{"formula": "Lu2N", "sg": "No. 166", "case": "lattice parameters set to Y2N values", "xc": "vdW-DF-cx", "density of states within about 0.2 eV of the Fermi level [states/eV per atom]": 0.839}
{"formula": "Mo2CuAl", "sg": "I4/mmm", "xc": "hybrid DFT (HSE06)", "density of states within about 0.2 eV of the Fermi level [states/eV per atom]": 0.396, "mean Fermi velocity [10⁵ m/s]": 6.810}
{"formula": "TiCoMo", "sg": "No. 74", "xc": "MS-B86bl", "density of states within about 0.2 eV of the Fermi level [states/eV per atom]": 1.225}
{"formula": "HfTiMnRu", "sg": "No. 99", "xc": "r²SCAN+rVV10", "density of states within about 0.2 eV of the Fermi level [states/eV per atom]": 0.538, "mean Fermi velocity [10⁵ m/s]": 4.564, "spin polarisation near the Fermi level [%]": -58.40, "largest spin moment on one atom [μB]": 1.477}
{"formula": "TiCoIrAl", "sg": "Pmmm", "xc": "DFT (r2SCAN)", "density of states within about 0.2 eV of the Fermi level [states/eV per atom]": 0.328, "mean Fermi velocity [10⁵ m/s]": 3.960, "spin polarisation near the Fermi level [%]": 90.91, "largest spin moment on one atom [μB]": 1.298, "Drude plasma energy (mean over directions) [eV]": 3.696, "resistivity times mean free path, ρλ (mean over directions) [10⁻¹⁶ Ω m²]": 18.86}
{"formula": "SrPb2Bi", "sg": "No. 123", "case": "(110) plane strained biaxially by -1.6%", "xc": "hybrid DFT (HSE06)", "density of states within about 0.2 eV of the Fermi level [states/eV per atom]": 0.514, "mean Fermi velocity [10⁵ m/s]": 6.513, "energy relative to the unstrained cell [meV/atom]": 3.611, "mean in-plane stress, positive in tension [GPa]": -1.160}
{"formula": "InGa3Sb2As2", "sg": "No. 156", "xc": "TASK", "density of states within about 0.2 eV of the Fermi level [states/eV per atom]": 0.015}
{"formula": "CaRhAl4Si2", "sg": "No. 123", "xc": "hybrid DFT (HSE06)", "density of states within about 0.2 eV of the Fermi level [states/eV per atom]": 0.135}
{"formula": "WTiC2", "sg": "No. 38", "xc": "SCAN", "density of states within about 0.2 eV of the Fermi level [states/eV per atom]": 0.406}
{"formula": "Cu3Se2", "sg": "No. 155", "xc": "DFT (LDA)", "density of states within about 0.2 eV of the Fermi level [states/eV per atom]": 0.866}
{"formula": "beta-NiMn", "case": "uniaxial strain ∥ [001]: +3%", "xc": "r²SCAN+SOC", "density of states within about 0.2 eV of the Fermi level [states/eV per atom]": 0.440, "largest spin moment on one atom [μB]": 3.829, "largest orbital moment on one atom, in size [μB]": 0.048}
{"formula": "LaSc4", "sg": "No. 139", "case": "uniaxial strain ∥ [001]: -1.2%", "xc": "DFT (LDA)", "density of states within about 0.2 eV of the Fermi level [states/eV per atom]": 1.868}
{"formula": "La2Ag3Si", "sg": "Pmm2", "case": "on the lattice of La2Pt3Si", "xc": "DFT (PBEsol)", "density of states within about 0.2 eV of the Fermi level [states/eV per atom]": 0.711, "Drude plasma energy (mean over directions) [eV]": 3.239, "resistivity times mean free path, ρλ (mean over directions) [10⁻¹⁶ Ω m²]": 16.90}
{"formula": "TaO", "sg": "P4/nmm", "case": "+2.4% uniaxial strain along [001]", "xc": "DFT (LDA)", "density of states within about 0.2 eV of the Fermi level [states/eV per atom]": 0.614, "mean Fermi velocity [10⁵ m/s]": 4.141, "energy relative to the unstrained cell [meV/atom]": 5.091, "uniaxial stress, positive in tension [GPa]": 5.508}
{"formula": "MoCo4", "sg": "No. 87", "xc": "DFT (r2SCAN)", "density of states within about 0.2 eV of the Fermi level [states/eV per atom]": 0.793, "spin polarisation near the Fermi level [%]": -74.81, "largest spin moment on one atom [μB]": 1.578}
{"formula": "FeNi5", "sg": "No. 187", "xc": "WC", "density of states within about 0.2 eV of the Fermi level [states/eV per atom]": 1.461, "spin polarisation near the Fermi level [%]": -73.28, "largest spin moment on one atom [μB]": 2.416}
{"formula": "PtNiCu2", "sg": "No. 139", "xc": "DFT (r2SCAN)", "density of states within about 0.2 eV of the Fermi level [states/eV per atom]": 1.053, "Drude plasma energy (mean over directions) [eV]": 6.036, "Drude plasma energy (in the basal plane) [eV]": 6.309, "Drude plasma energy (along c) [eV]": 5.448, "resistivity times mean free path, ρλ (mean over directions) [10⁻¹⁶ Ω m²]": 7.348, "resistivity times mean free path, ρλ (in the basal plane) [10⁻¹⁶ Ω m²]": 6.500}
{"formula": "La7In", "sg": "Fm-3m", "case": "+4.5% uniaxial strain along [110], other dimensions held", "xc": "AM05", "density of states within about 0.2 eV of the Fermi level [states/eV per atom]": 1.350, "energy relative to the unstrained cell [meV/atom]": 13.49, "uniaxial stress, positive in tension [GPa]": 2.548}
{"formula": "LaPd2Al", "sg": "No. 194", "xc": "hybrid DFT (HSE06)", "density of states within about 0.2 eV of the Fermi level [states/eV per atom]": 0.455}
{"formula": "PdSi2P3", "sg": "Imm2", "case": "on the lattice of NiSi2P3", "xc": "DFT (PBEsol)", "density of states within about 0.2 eV of the Fermi level [states/eV per atom]": 0.135, "Drude plasma energy (mean over directions) [eV]": 2.299, "resistivity times mean free path, ρλ (mean over directions) [10⁻¹⁶ Ω m²]": 50.86}
{"formula": "Mg2CoSn", "sg": "No. 194", "xc": "HSE12s", "density of states within about 0.2 eV of the Fermi level [states/eV per atom]": 0.384}
{"formula": "AlB2-type chromium diboride", "case": "(11-20) plane strained biaxially by +2.25%", "xc": "DFT (PBEsol)", "density of states within about 0.2 eV of the Fermi level [states/eV per atom]": 0.850, "mean Fermi velocity [10⁵ m/s]": 2.605, "spin polarisation near the Fermi level [%]": 53.61, "largest spin moment on one atom [μB]": 0.820, "energy relative to the unstrained cell [meV/atom]": 10.69, "mean in-plane stress, positive in tension [GPa]": 10.23, "experiment": "unstrained CrB2 (hexagonal C32 (AlB2-type), P6/mmm): ordered moment = 0.5 μB (single crystal, for Cr, neutron scattering)"}
{"formula": "Sr2Si3Al5", "sg": "No. 115", "xc": "hybrid DFT (HSE06)", "remark": "doubtful", "density of states within about 0.2 eV of the Fermi level [states/eV per atom]": 0.331}
{"formula": "Ir2PtNi", "sg": "I-4m2", "case": "-0.75% biaxial strain in the (001) plane", "xc": "DFT (r2SCAN)", "density of states within about 0.2 eV of the Fermi level [states/eV per atom]": 1.108, "mean Fermi velocity [10⁵ m/s]": 3.575, "energy relative to the unstrained cell [meV/atom]": 2.326, "mean in-plane stress, positive in tension [GPa]": -3.886}